botallackite (Cu2(OH)3Cl): calculated and measured properties

### Volume
| source | value | notes |
|---|---|---|
| experiment | 10.92 Å³/atom | diffraction |
| r2SCAN+U+rVV10 | 10.66 Å³/atom | calculated |
| r2SCAN+rVV10 | 10.68 Å³/atom | calculated |

### Néel temperature
| source | value | notes |
|---|---|---|
| experiment | 7.2 K | - |
| r2SCAN+U+rVV10 | 13 K | calculated |

### Density
| source | value | notes |
|---|---|---|
| experiment | 3.6 g/cm³ | botallackite, approximate |
| experiment | 3.598 g/cm³ | botallackite, from X-ray cell |
| r2SCAN+rVV10 | 3.69 g/cm³ | calculated |
| r2SCAN+U+rVV10 | 3.7 g/cm³ | calculated |